Calculated properties

At the r2SCAN level, ordered GaP₀.₈Sb₀.₂ (space group I4̄) shows an average volume per atom of 21.7 Å³ per atom.
According to r2SCAN, the (110) surface of Sc5Ir4In (space group P4/mmm) (8.8 Å film) has an E_surf of 1.79 J/m^2.
According to PBEsol, a (10-10) film of Pd2Ga2Al (about 11 Å thick (on the ordered crystal's own axes), with Tl for the outermost Ga) has a WF of 4.11 eV.
At the PBEsol+D3(BJ) level, a two-dimensional crystal of InGa₅Te₄S₂ (space group Cm) (3L) (remark: doubtful) shows an IP of 5.11 eV.
According to PET-MAD-S 1.6 (machine-learned potential), a neutral Sn vacancy in SrNiSnGe2 (space group I4mm) (25-atom cell, from the pure elements) has a formation energy E_f of 1.09 eV.
According to HSE06, the (101) surface of BaCo2N2 (space group I4/mcm) (5.0 Å film) (remark: doubtful: it includes the strain energy of another functional's geometry) has an E_surf of 0.86 J/m^2.
At the r²SCAN+rVV10 level, Mg2Hg4MnZnTe8 (space group I-42m) shows a maximum site-projected spin moment of 4.542 μB.
At the optB86b-vdW level, a (100)-oriented film of YPd₂Si₂ (t ≈ 8 Å, outermost Pd atoms replaced with Pt) shows a density of states within about 0.2 eV of the Fermi energy of 0.501 states/eV per atom.
At the WC level, NiAs-type ScTe (space group P63/mmc) (remark: doubtful: it includes the strain energy of another functional's geometry) shows a formation energy from the elements of -1.22 eV atom⁻¹.
At the PBEsol level, Al₂GaPN₂ (space group C2) shows a density of states within about 0.4 eV of the Fermi energy of 0.110 states/eV per atom and an enthalpy of mixing ΔH_mix from the Immm end members Al₂GaP₃ and Al₂GaN₃ of 278.3 meV/atom.
At the r2SCAN level, a (110) film of Y5RuCu4 (about 7 Å thick, with Au for the outermost Cu) shows a WF of 3.53 eV.
According to PBEsol, the (100) face of VPt₇ (space group I4/mmm) (t_film = 3.9 Å) has a magnetization M of 0.00 μB per atom.
According to r2SCAN, neutral Cl on the Mn site in Tl₂MnCl₂Br₄ (space group I4/mmm) (36-site supercell) has a net magnetic moment of the simulation cell (spin only) of 10 μB and a maximum site-projected spin moment of 3.170 μB.
According to rev-vdW-DF2, Zr₄AlC₂Sb (space group P6̄m2) has a density of states within about 0.4 eV of the Fermi energy of 0.430 states/eV per atom.
According to PBEsol, a Sn atom occupying a Ge lattice site in orthorhombic Cu₂GeSe₃ (space group Imm2) (1 in every 5 substituted) (remark: doubtful: it relaxed to a cell whose proportions differ from the given one's by over 8%) has a density of states within about 0.4 eV of the Fermi energy of 0.192 states/eV per atom.
At the PBEsol level, NiSeO3 (space group Pnma) (remark: not the ground state) shows an average volume per atom of 10.6 Å³ per atom.
According to PET-OMAD-S+D3(BJ) (machine-learned potential), Mg₂AlGaTe₂Se₃ (space group C2/m) has an average volume per atom of 24.1 Å³ per atom.
At the HSE06+D3(BJ) level, Rh substituting for Se (site 1 of 3) in HfSe3 (space group P21/m) (1 in 24) shows a calculated largest energy gap near the Fermi level of 0.473 eV and a calculated highest occupied to lowest unoccupied eigenvalue gap of 0.000 eV. In experiments on undoped HfSe3 (P21/m), the band gap is 1.02 eV.
At the rVV10 level, a Cu atom occupying a Pt lattice site in a sheet of PtPdTe₃S (1 in every 4 substituted) (remark: doubtful) shows a WF of 4.80 eV.
According to optB88-vdW, SrFeCr₂O₈ (space group P3̄m1) has a density of states within about 0.4 eV of the Fermi energy of 0.272 states/eV per atom, an electron spin polarization in an energy window around E_F of -98.64 % and a maximum site-projected spin moment of 3.558 μB.
At the LDA level, ordered Ta₀.₅Nb₀.₅Cl₃Br (space group C2) (remark: doubtful) shows a hole effective mass (harmonic mean over directions) of 6.768 mₑ.
According to rev-vdW-DF2, ordered Hf₀.₅Zr₀.₂₅Ti₀.₂₅N (space group R3̄m) (remark: doubtful: it includes the strain energy of another functional's geometry) has a formation energy from the elements of -2.02 eV atom⁻¹.
According to HISS, the (100) face of MgZr₃N₄ (space group I4/mmm) (t_film = 6.8 Å) (remark: doubtful: it includes the strain energy of another functional's geometry) has an E_surf of 1.53 J/m^2.
According to r2SCAN, an Au atom occupying an Ag lattice site in AgTaS₃ (space group Cmcm) (1 in every 6 substituted) has a lattice parameter a of 3.387 angstrom, a lattice parameter b of 14.20 angstrom, a length of lattice vector c of 7.754 angstrom, a mean distance between the dopant and its 2 nearest neighbours of 2.357 angstrom and a volume change per atom of 0.067 %.